Calculated properties

| crystal | space group | system | functional | remark | result | observed |
|---|---|---|---|---|---|---|
| Li₂MgCd | Fm3̄m | using the Li₂MgIn cell parameters | vdW-DF-cx | - | theoretical band gap 0.00 eV | - |
| WNi₄ | I4/m | - | r2SCAN+rVV10 | - | density of states within about 0.2 eV of the Fermi level 0.865 states/eV per atom | - |
| Al5P3O3 | Pmm2 | - | PBEsol | without LO-TO splitting | highest zone-center phonon frequency 1052 cm-1 | - |
| Li₂TiF₆ | P3̄1m | - | r2SCAN | - | volume 10.0 Å³/atom | Li2TiF6 (P42/mnm): volume 10.64 Å³/atom (diffraction) |